DFT results

GeSi2P4 (space group P2_1/m) by DFT (PBEsol) → shortest P–X distance (X in the first shell) 2.233 Å, maximum first-shell bond length around phosphorus 2.359 Å
TiNb3Co8 (space group P-4m2) by DFT-LDA → near-Fermi-level density of states (DOS, window half-width ≈ 0.4 eV) 1.547 states/eV per atom, spin polarisation of the electronic states near the Fermi level -1.61 %, max. atomic spin moment ms 0.071 μB
CdSiAs2 (space group P3m1) by DFT-LDA → near-Fermi-level density of states (DOS, window half-width ≈ 0.2 eV) 0.379 states/eV per atom, ⟨vF⟩ 3.989 10⁵ m/s
Ga3NPAs (space group Cm), -2% biaxial strain in the (001) plane by DFT (PBEsol) → atomic volume 17.1 A^3/atom
PbSn4S2Te3 (space group I4mm) by PET-MAD-S 1.6 (machine-learned potential) → atomic volume 30.6 A^3/atom
GdNi9In2 (space group P4/mbm) by PBE+U → net spin moment 0.44 Bohr magnetons per atom
Zn2SiGeP4 (space group Pc), +2.4% biaxial strain in the (010) plane by DFT (PBEsol) → atomic volume 19.9 A^3/atom
Pb3CdTe4 (space group Imma) by HSEsol → calculated band gap 0.42 eV
NiCu2Sn (space group Pmmn) by DFT (PBEsol) → near-Fermi-level density of states (DOS, window half-width ≈ 0.2 eV) 0.422 states/eV per atom
GaVC2 (space group P3m1), +4.5% uniaxial strain along [0001] by DFT (PBEsol) (remark: doubtful) → near-Fermi-level density of states (DOS, window half-width ≈ 0.2 eV) 0.260 states/eV per atom, strain energy per atom 4.228 meV atom⁻¹
CoPd3Fe2 (space group Amm2) by PET-OMat-S (machine-learned potential) → bulk modulus K 142 GPa
BaSrNb2O6 (space group Fm-3m) by DFT (PBE) → near-Fermi-level density of states (DOS, window half-width ≈ 0.2 eV) 0.263 states/eV per atom
AuGa3 (space group Pm-3n), at 5 GPa by r2SCAN meta-GGA → atomic volume 16.6 A^3/atom
2H-VS2 (space group P63/mmc), on the lattice of TaS2 by PBE+D3(BJ) → near-Fermi-level density of states (DOS, window half-width ≈ 0.2 eV) 0.508 states/eV per atom, spin polarisation of the electronic states near the Fermi level -60.77 %, max. atomic spin moment ms 0.808 μB, free-carrier plasma energy averaged over all directions 1.577 eV, ab-plane unscreened plasma frequency 1.654 eV, ħω_p,c 1.408 eV
MgZn4O5 (space group P3m1), +1% uniaxial strain along [1-100] by DFT (PBEsol) → mean ε_trans -0.360 %
Ba2ZrSnO6 (space group Fm-3m), +1.2% shear strain between [001] and [110] by DFT (PBEsol) → strain energy per atom 0.564 meV atom⁻¹, σ_shear 1.067 GPa
GaSe, two-dimensional (2D) nanosheet, +0.5% uniaxial strain along a shortest lattice vector by PET-MAD-S 1.6 (machine-learned potential) → lowest Γ-point phonon frequency excluding acoustic modes (imaginary reported as negative) 54.04 cm⁻¹
fluorite-type CoSi2 (space group Fm-3m), -1.5% biaxial strain in the (110) plane by revPBE → near-Fermi-level density of states (DOS, window half-width ≈ 0.2 eV) 0.354 states/eV per atom, ⟨vF⟩ 7.199 10⁵ m/s, strain energy per atom 5.931 meV atom⁻¹, half-trace of the in-plane stress tensor (compression negative) -4.909 GPa
NbRhCoAg (space group Pmmm), +3% biaxial strain in the (001) plane by revTPSS → near-Fermi-level density of states (DOS, window half-width ≈ 0.2 eV) 0.296 states/eV per atom, ⟨vF⟩ 3.581 10⁵ m/s
WMoSe4 (space group Pmmn), -0.5% uniaxial strain along [010] by MACE-MPA-0+D3(BJ) (machine-learned potential) → atomic volume 20.5 A^3/atom
anatase HfO2 by PBEsol+U → atomic volume 13.9 A^3/atom [expt.: HfO2 (P21/c): volume 11.53 Å³/atom (diffraction)]
Sn2Si3CGe4 (space group R3m), -1.5% biaxial strain in the (0001) plane by DFT (PBE) → near-Fermi-level density of states (DOS, window half-width ≈ 0.2 eV) 0.108 states/eV per atom, strain energy per atom 5.047 meV atom⁻¹, half-trace of the in-plane stress tensor (compression negative) -2.369 GPa
diamond cubic Si (space group Fd-3m) by GFN1-xTB (tight binding) → isotropic aggregate VP 8.318 km s⁻¹, transverse wave speed cT in a polycrystalline solid 4.711 km s⁻¹, Debye temperature (elastic) 556.7 K [expt.: longitudinal speed of sound 9.04 km/s, transverse speed of sound 5.32 km/s (298 K, quasi-isotropic), Debye temperature 650 K (diamond, 0 K)]
MgZnGeO4 (space group Imma), +2% uniaxial strain along [100] by MACE-MPA-0 (machine-learned potential) → strain energy per atom 2.594 meV atom⁻¹, axial stress under uniaxial loading (tensile positive) 3.750 GPa
In3Ga2P4As (space group R3m), at 4 GPa by DFT (PBEsol) → atomic volume 22.6 A^3/atom
MgZnTe2 (space group Pm) by PET-OMat-S (machine-learned potential) → atomic volume 32.0 A^3/atom
GdLiAl3 (space group I4mm) by PW91 (remark: doubtful) → near-Fermi-level density of states (DOS, window half-width ≈ 0.2 eV) 0.255 states/eV per atom, spin polarisation of the electronic states near the Fermi level -19.90 %
GaAlO3 (space group Pm-3m) by r2SCAN meta-GGA → atomic volume 9.5 A^3/atom
CsScMo2O8 (space group P-3m1), +1% uniaxial strain along [1-100] by r2SCAN meta-GGA → strain energy per atom 0.416 meV atom⁻¹, axial stress under uniaxial loading (tensile positive) 0.678 GPa
cubic ZrO2 (space group Fm-3m) by vdW-DF-cx → atomic volume 11.0 A^3/atom [expt.: volume 10.99 Å³/atom (diffraction)]
RuCo3 (space group R-3m) by vdW-DF-cx → near-Fermi-level density of states (DOS, window half-width ≈ 0.2 eV) 1.347 states/eV per atom, ⟨vF⟩ 3.108 10⁵ m/s, spin polarisation of the electronic states near the Fermi level -32.68 %, max. atomic spin moment ms 1.555 μB
HgZnTe2 (space group P-4m2), -2.25% uniaxial strain along [110] by Stillinger-Weber (force field) → lowest Γ-point phonon frequency excluding acoustic modes (imaginary reported as negative) 63.32 cm⁻¹